{"formula": "Ge5SiP6", "sg": "Cm, No. 8", "xc": "MACE-MPA-0+D3(BJ) (machine-learned potential)", "atomic volume [Å³ per atom]": 21}
{"formula": "half-Heusler PdScSb", "sg": "F-43m, No. 216", "xc": "GGA-PBEsol", "atomic volume [Å³ per atom]": 21}
{"formula": "In3PAs2", "sg": "P3m1, No. 156", "xc": "GGA-PBE", "atomic volume [Å³ per atom]": 28}
{"formula": "Ga12Te9SeS2", "sg": "P31m, No. 157", "xc": "PBE+D3(BJ)", "atomic volume [Å³ per atom]": 28}
{"formula": "TiZrSrBaO6", "sg": "Pmm2, No. 25", "xc": "rigid-ion Morse (force field)", "remark": "doubtful", "atomic volume [Å³ per atom]": 13}
{"formula": "In5Ag4AuSn2", "sg": "Cm, No. 8", "xc": "PET-MAD-S 1.6 (machine-learned potential)", "atomic volume [Å³ per atom]": 22}
{"formula": "Cd4Te3Se", "sg": "P-43m", "xc": "SevenNet-l3i5 (machine-learned potential)", "atomic volume [Å³ per atom]": 35}
{"formula": "BiSbTe3", "sg": "R-3m, No. 166", "xc": "DFT-LDA", "atomic volume [Å³ per atom]": 32}
{"formula": "HfTi", "sg": "C2/m", "xc": "GGA-PBEsol", "atomic volume [Å³ per atom]": 19}
{"formula": "W2TiHfO8", "sg": "P1, No. 1", "xc": "GGA-PBEsol", "atomic volume [Å³ per atom]": 10}
{"formula": "CaCo2P2", "sg": "I4/mmm", "xc": "GGA-PBEsol", "atomic volume [Å³ per atom]": 14}
{"formula": "alpha-AlF3", "observed": "volume 10.92 Å³/atom (diffraction)", "xc": "PET-MAD-S 1.6 (machine-learned potential)", "atomic volume [Å³ per atom]": 11}